First-principles data

Y2C in R-3m; PW91; average volume per atom: 23.0 Å3/atom [observed: volume 22.71 Å³/atom (diffraction)]
Pd₂BC₂ in I4/mmm; DFT-r2SCAN; DOS within ~0.2 eV of EF: 0.352 states/eV per atom; unscreened plasma energy averaged over polarisation directions: 4.928 eV; ab-plane unscreened plasma frequency: 5.467 eV; bare c-axis plasma frequency ωp,c: 3.618 eV; direction-averaged ρλ: 11.86 10⁻¹⁶ Ω m²; ρ0λ within the basal plane: 10.29 10⁻¹⁶ Ω m²
TaP in P6̄m2; PET-OMAD-S (machine-learned potential) (remark: without LO-TO splitting); top zone-centre optical mode: 372 1/cm [observed: TaP (non-centrosymmetric body-centred tetragonal (NbAs type), I41md): highest zone-centre phonon 410.9 cm⁻¹ (single crystal, 300 K, polarized micro-Raman)]
TaWMo2 in Fm-3m; DFT-PBEsol; compression modulus: 276 GPa
wurtzite ZnS in P6₃mc; DFT-PBEsol; second-order elastic constant C13: 46.97 GPa; second-order elastic constant C33: 150.7 GPa; second-order elastic constant C44: 28.33 GPa; polycrystalline Poisson's ratio ν (Hill average): 0.313; longitudinal sound speed in the polycrystalline material: 5.430 km/s; polycrystalline transverse sound velocity: 2.833 km/s [observed: C13 50.9 GPa, C33 140.8 GPa, C44 28.6 GPa, Poisson's ratio 0.31 (single crystal); ZnS (F-43m): transverse speed of sound 2.78 km/s (from the shear modulus and density); ZnS (sphalerite, F-43m): longitudinal speed of sound 5.38 km/s (isotropic polycrystal average)]
B6P in R-3m, +2.4% biaxial strain in the (0001) plane; vdW-DF-C09 (remark: doubtful); hole effective mass mh* harmonically averaged over directions: 0.723 m_e
hcp Ag in P6₃/mmc, starting from hexagonal close packing; PET-OMAD-S (machine-learned potential); Hill shear modulus: 40.87 GPa; Young's modulus (Voigt–Reuss–Hill average): 109.6 GPa; ΔE vs. FCC: 6.94 meV/atom; polycrystalline Poisson's ratio ν (Hill average): 0.341; longitudinal sound speed in the polycrystalline material: 3.965 km/s; polycrystalline transverse sound velocity: 1.948 km/s [observed: Ag (Fm-3m): shear modulus 27 GPa (approximate), Young's modulus 82.7 GPa (isotropic), Poisson's ratio 0.38 (298 K), longitudinal speed of sound 3700 m/s, or 3.7 km/s (298 K, approximate typical value), transverse speed of sound 1590 m/s (from measured elastic properties)]
SrCP₂ in R3̄m; rev-vdW-DF2 (remark: doubtful); electron band mass: 0.26 m_e
rutile-type IrO₂, P = 4.5 GPa; DFT-PBEsol; lattice constant a: 4.444 Å; lattice parameter c: 3.146 Å; calculated density: 11.99 g cm⁻³; mean nearest-neighbor separation: 1.942 Å; distance from iridium to the closest atom in its first coordination shell: 1.942 Å; first-shell Ir bond distance (max.): 1.979 Å [observed: IrO2 (P42/mnm) at ambient pressure: a = 4.498 Å (powder, X-ray diffraction), density 11.7 g/cm³]
B₂NAs in P4̄m2, +3% [110] uniaxial strain; DFT-HSE06; calculated lowest direct band-gap energy E_dir: 0.626 eV
PtK₂ in Fm3̄m; HSE06@PBE; calculated band gap: 2.27 eV
rhombohedral KNbO3 in R3m, at 2 GPa; DFT-PBEsol; electron band mass: 0.59 m_e
fcc Ti; LAK; DOS within ~0.4 eV of EF: 1.497 states/eV per atom
GaIn₂N₃ in P3̄m1; DFT-PBEsol; Hill shear modulus: 94.74 GPa; Young's modulus (Voigt–Reuss–Hill average): 244.0 GPa; second-order elastic constant C11: 322.6 GPa; second-order elastic constant C12: 151.7 GPa; second-order elastic constant C13: 96.77 GPa
Al₂GaAs₃ in I4̄m2; PBE+D3(BJ); average volume per atom: 22.8 Å3/atom
ordered Cd₀.₇₅Hg₀.₂₅S in P4̄3m; PET-OMAD-S (machine-learned potential); Hill shear modulus: 16.47 GPa; Young's modulus (Voigt–Reuss–Hill average): 45.26 GPa; maximum zone-centre phonon frequency ω_max of the modelled cell: 278.0 1/cm; ΔH_mix relative to HgS (F4̄3m) and CdS (F4̄3m): 2.110 meV/atom; polycrystalline Poisson's ratio ν (Hill average): 0.374; longitudinal sound speed in the polycrystalline material: 3.833 km/s